{"formula": "RhCu6Ag2", "sg": "Imm2", "xc": "MACE-MPA-0 (machine-learned potential)", "ΔE_f [eV/atom]": 0.09}
{"formula": "β-tungstia", "sg": "Pbcn", "xc": "PBEsol", "ΔE_f [eV/atom]": -2.21, "observed": "WO3 (monoclinic, P21/c): formation enthalpy -842.7 kJ/mol (298 K)"}
{"formula": "Ca2LaInSe2S2", "sg": "P2/m", "xc": "SCAN", "ΔE_f [eV/atom]": -1.90}
{"formula": "InAlGa3BP6", "sg": "Cm", "xc": "r2SCAN-L", "remark": "doubtful: it includes the strain energy of another functional's geometry", "ΔE_f [eV/atom]": -0.35}
{"formula": "BeCd2O3", "sg": "Cmc2_1", "xc": "PBEsol", "ΔE_f [eV/atom]": -1.58}
{"formula": "MnNi2Cu", "sg": "I4/mmm", "xc": "r2SCAN", "ΔE_f [eV/atom]": -0.11}
{"formula": "CoNiV4Se8", "sg": "P-1", "xc": "r2SCAN", "ΔE_f [eV/atom]": -0.67}
{"formula": "Ca2BiF", "sg": "P2_1/c", "xc": "r2SCAN+SOC", "remark": "doubtful: it includes the strain energy of another functional's geometry", "ΔE_f [eV/atom]": -2.23}
{"formula": "pyrite-type rhodium(IV) oxide", "xc": "TM", "remark": "doubtful: it includes the strain energy of another functional's geometry", "ΔE_f [eV/atom]": -0.83, "observed": "RhO2 (P42/mnm): formation enthalpy -245 kJ/mol (extrapolated from measurements at 850 to 1,050 K, at 298 K, from a solid-state electrochemical cell's emf)"}
{"formula": "VAu3", "sg": "P4/nmm", "xc": "HSE06", "remark": "doubtful: it includes the strain energy of another functional's geometry", "ΔE_f [eV/atom]": 0.03}
{"formula": "ZrPtSSe3", "sg": "Cm", "xc": "MS-PBEl", "remark": "doubtful: it includes the strain energy of another functional's geometry", "ΔE_f [eV/atom]": -0.81}
{"formula": "Ta4NbW11", "sg": "P-4m2", "xc": "AM05", "remark": "doubtful: it includes the strain energy of another functional's geometry", "ΔE_f [eV/atom]": -0.08}
{"formula": "Cu3AgCd2Ge2Te8", "sg": "C2", "xc": "TM", "remark": "doubtful: it includes the strain energy of another functional's geometry", "ΔE_f [eV/atom]": -0.07}
{"formula": "Rb2SrSn2Se4", "sg": "C2/m", "xc": "TM", "remark": "doubtful: it includes the strain energy of another functional's geometry", "ΔE_f [eV/atom]": -1.12}
{"formula": "Rb2Cd2OSeS", "sg": "P-1", "xc": "r2SCAN", "ΔE_f [eV/atom]": -1.18}
{"formula": "Au4SnSiSb2", "sg": "Imma", "xc": "LDA", "remark": "doubtful: it includes the strain energy of another functional's geometry", "ΔE_f [eV/atom]": -0.04}
{"formula": "TiNbGaC", "sg": "P-6m2", "xc": "N12", "remark": "doubtful: it includes the strain energy of another functional's geometry", "ΔE_f [eV/atom]": -0.77}
{"formula": "Cs2TlCl5", "sg": "I4mm", "xc": "SOGGA", "remark": "doubtful: it includes the strain energy of another functional's geometry", "ΔE_f [eV/atom]": -1.40}
{"formula": "Ti2Pt2InSb", "sg": "I-42d", "xc": "revTPSS", "remark": "doubtful: it includes the strain energy of another functional's geometry", "ΔE_f [eV/atom]": -0.71}
{"formula": "Hf3Ru2Ni", "sg": "P4/mmm", "xc": "r2SCAN", "ΔE_f [eV/atom]": -0.68}
{"formula": "Mn4Al3Zn", "sg": "I4/mmm", "xc": "SOGGA", "remark": "doubtful: it includes the strain energy of another functional's geometry", "ΔE_f [eV/atom]": -0.13}
{"formula": "Sc2Ir3Ga", "sg": "P-3m1", "xc": "r2SCAN+SOC", "remark": "doubtful: it includes the strain energy of another functional's geometry", "ΔE_f [eV/atom]": -0.93}
{"formula": "SnPtS2Se2", "sg": "Cm", "case": "sheet, 1 layer", "xc": "r2SCAN+D3(BJ)", "ΔE_f [eV/atom]": -0.42}
{"formula": "Ir5ZnAl4", "sg": "P4/mmm", "xc": "HSE06", "remark": "doubtful: it includes the strain energy of another functional's geometry", "ΔE_f [eV/atom]": -1.04}
{"formula": "PdCo2Ge2", "sg": "P4/mbm", "xc": "PBEsol", "ΔE_f [eV/atom]": -0.29}
{"formula": "Mg3HfTi2Pd6", "sg": "Cmmm", "xc": "optB86b-vdW", "remark": "doubtful: it includes the strain energy of another functional's geometry", "ΔE_f [eV/atom]": -0.64}
{"formula": "Ga4Al3P7", "sg": "I-4m2", "xc": "r2SCAN+D4", "ΔE_f [eV/atom]": -0.61}
{"formula": "ordered Zr0.5Ti2.5Co2Si3", "sg": "Amm2", "xc": "r2SCAN", "ΔE_f [eV/atom]": -0.76}
{"formula": "Sc2GaSn3", "sg": "I4_1/amd", "xc": "PBEsol", "ΔE_f [eV/atom]": -0.56}
{"formula": "Sc4Zn3Al", "sg": "R-3m", "xc": "vdW-DF-C09", "remark": "doubtful: it includes the strain energy of another functional's geometry", "ΔE_f [eV/atom]": -0.39}
{"formula": "SrAg2GeS4", "sg": "Pmn2_1", "xc": "PBEsol", "ΔE_f [eV/atom]": -0.73}
{"formula": "Au2CuAg3In8", "sg": "P1", "xc": "MACE-MPA-0 (machine-learned potential)", "ΔE_f [eV/atom]": -0.09}